Computed values

At the DFT-PBE level, LaYSc2O6 (R32) shows an atomic volume of 13 A^3/atom.
At the DFT-PBEsol level, rutile titanium dioxide (remark: without LO-TO splitting) shows a highest optical phonon frequency at Γ of 794 cm^-1. When it is measured, the highest zone-centre phonon is 826 cm⁻¹ (rutile, Raman).
According to DFT-PBEsol, InGa2As3 (P3m1) has a cell parameter a of 4.104 Å, a c-axis lattice parameter of 10.09 Å, a density of 5.402 g/cm³ and a mean nearest-neighbour distance of 2.479 Å.
According to rev-vdW-DF2, Mo2S2SeTe (P3m1) has a cell parameter a of 3.291 Å, a c-axis lattice parameter of 12.95 Å, a density of 6.324 g/cm³ and a mean nearest-neighbour distance of 2.493 Å.
At the r2SCAN+rVV10 level, Zn2SSe (Amm2) shows a ΔEf of -0.5 eV per atom.
According to PBE+rVV10L+U, manganese(II) sulfide (R-3m) (uniaxially strained by +0.8% along [0001]) has a maximum spin magnetic moment on a single atom of 4.530 μB, a strain energy per atom of 0.333 meV per atom and a uniaxial normal stress (compression negative) of 0.849 GPa. Experimentally, unstrained MnS (α, Fm-3m) has an ordered moment of 5 μB (for Mn, 4.2 K).
According to DFT-PBEsol, Sc2InGaO6 (R3) (uniaxially strained by -2.4% along [11-20]) has an average transverse strain of 0.877 %.
At the PET-MAD-S 1.6 (machine-learned potential) level, SnSi7C8 (P3m1) shows a C44 of 130.3 GPa, a ν_VRH of 0.187, a theoretical Vickers hardness (Hv, empirical model) of 23.51 GPa, a speed of sound (longitudinal, polycrystalline) of 10.24 km/s, a shear sound speed (polycrystalline) of 6.351 km/s and a Debye temperature from elastic constants of 935.6 K.